Compound	Space group	System	Functional	Remark	Result	experiment
Br4CoNi	-	sheet	WC	-	largest local magnetic moment (spin contribution) 2.469 Bohr magnetons	-
Gd6Al23B	I4/mmm	-	PBE+U	-	largest local magnetic moment (spin contribution) 6.930 Bohr magnetons	-
lithium vanadium disulfide	C2/m	-	HSE06 hybrid DFT	-	largest local magnetic moment (spin contribution) 1.759 Bohr magnetons	-
Ta6RuCo6Ga16	Fm-3m	-	DFT (PBE)	-	largest local magnetic moment (spin contribution) 0.000 Bohr magnetons	-
molysite (iron trichloride)	-	under uniaxial strain of +3% in the [11-20] direction, other dimensions fixed	rVV10	not the ground state	largest local magnetic moment (spin contribution) 3.814 Bohr magnetons; energy relative to the unstrained structure 2.926 meV/atom; uniaxial stress (+ tensile, − compressive) 1.292 GPa	unstrained FeCl3 (R-3): ordered moment 4.3 μB (for Fe, 4.2 K, neutron diffraction)
CrO2Pd	C2/m	-	HSE03	-	largest local magnetic moment (spin contribution) 2.340 Bohr magnetons	CrO2Pd (delafossite, R-3m): ordered moment 2.2 μB (single crystal, for Cr, 2 K, single-crystal neutron diffraction)
Ba3Mn2O6	R-3c	-	PBE+U	-	largest local magnetic moment (spin contribution) 4.550 Bohr magnetons	-
Ce2RuFeSi2	P-4m2	-	DFT (PBEsol)	-	largest local magnetic moment (spin contribution) 0.276 Bohr magnetons	-
Fe8Ni2Y5	I-4	-	DFT (PBE)	-	largest local magnetic moment (spin contribution) 2.170 Bohr magnetons	-
AgF12Ni5	Cmmm	-	r2SCAN meta-GGA	-	largest local magnetic moment (spin contribution) 1.760 Bohr magnetons	-
kutnohorite C2CaMnO6	-	at the lattice parameters of CaMgC2O6	B3LYP	-	largest local magnetic moment (spin contribution) 4.554 Bohr magnetons	-
F7Fe2Li3	C2/c	-	PBE+U	-	largest local magnetic moment (spin contribution) 3.780 Bohr magnetons	-
CaF6NiSr	Aea2	-	r2SCAN meta-GGA	-	largest local magnetic moment (spin contribution) 1.770 Bohr magnetons	-
CGaGeV	P3m1	at 4.5 gigapascals	revPBE	doubtful	largest local magnetic moment (spin contribution) 0.412 Bohr magnetons	-
B2Ni2O6Sr	I4/mcm	-	r2SCAN meta-GGA	-	largest local magnetic moment (spin contribution) 1.600 Bohr magnetons	-
Cr2Ge2O7	C2/m	-	PBE+U	-	largest local magnetic moment (spin contribution) 2.940 Bohr magnetons	-
MnSe2Zn	P3m1	-	DFT (PBEsol)	-	largest local magnetic moment (spin contribution) 4.279 Bohr magnetons	-
HfMnO6Sr2	P4/mmm	-2% axial strain in the [001] direction	DFT (PBE)	not the ground state	largest local magnetic moment (spin contribution) 2.724 Bohr magnetons; energy relative to the unstrained structure 5.186 meV/atom; uniaxial stress (+ tensile, − compressive) -6.536 GPa	-
Cr2LaO6Y	P4/mmm	at the lattice parameters of LaYTi2O6	DFT-LDA	-	largest local magnetic moment (spin contribution) 2.825 Bohr magnetons	-
MgMnTe2	P-3m1	-	DFT (PBE)	not the ground state	largest local magnetic moment (spin contribution) 4.265 Bohr magnetons	-
HfVO4	Pc	-	DFT (PBE)	-	largest local magnetic moment (spin contribution) 0.996 Bohr magnetons	-
La2Mn2O3Se2	I4/mmm	-1% axial strain in the [100] direction	r2SCAN meta-GGA	-	largest local magnetic moment (spin contribution) 3.920 Bohr magnetons; energy relative to the unstrained structure 0.757 meV/atom; uniaxial stress (+ tensile, − compressive) -1.360 GPa	unstrained La2Mn2O3Se2 (I4/mmm): ordered moment 4.147 μB (for Mn, 6 K, neutron powder diffraction)
spinel mercury thiochromite	-	-	r²SCAN+rVV10	-	largest local magnetic moment (spin contribution) 3.030 Bohr magnetons	ordered moment 2.71 μB (for Cr, 4.2 K)
Ni2Cu9Ga2Sb	Amm2	-	DFT (PBE)	-	largest local magnetic moment (spin contribution) 0.000 Bohr magnetons	-
CaCoO6Si2 pyroxene	-	+2% axial strain in the [010] direction	PBEsol+U	-	largest local magnetic moment (spin contribution) 2.660 Bohr magnetons	CaCoO6Si2 (C2/c): ordered moment 3.3 μB (for Co, give or take 0.15, by neutron diffraction, on a powder)
GeMn5Si2	Amm2	-	DFT (PBE)	-	largest local magnetic moment (spin contribution) 2.940 Bohr magnetons	-
copper(I) chromite	C2/m	at 10 gigapascals	RPBE	-	largest local magnetic moment (spin contribution) 2.578 Bohr magnetons	CuCrO2 (R-3m): ordered moment 2.8 μB (for Cr, give or take 0.2, the largest moment of an elliptical helix, at 5 K, by neutron diffraction, on a single crystal)
ReS8Ti2W	P-6m2	(0001)-plane biaxial strain: +1.6%	PBE+D3(BJ)	doubtful: the cells may be in different spin or electronic states, so their differences needn't come from the stated change	largest local magnetic moment (spin contribution) 0.056 Bohr magnetons; energy relative to the unstrained structure 5.651 meV/atom	-
TiHf2NbO8	Pmmm	-2.4% biaxial strain in the (100) plane	SCAN	-	largest local magnetic moment (spin contribution) 0.426 Bohr magnetons	-
Al3TaV4	I4/mcm	-	DFT (PBE)	-	largest local magnetic moment (spin contribution) 0.000 Bohr magnetons	-
InLi3Mn2O6	C2/m	-	r2SCAN meta-GGA	-	largest local magnetic moment (spin contribution) 3.720 Bohr magnetons	-
FeTaO4	Cmm2	-	HSE06 hybrid DFT	not the ground state	largest local magnetic moment (spin contribution) 4.264 Bohr magnetons	FeTaO4 (P42/mnm): ordered moment 2.96 μB (for Fe, 77 K)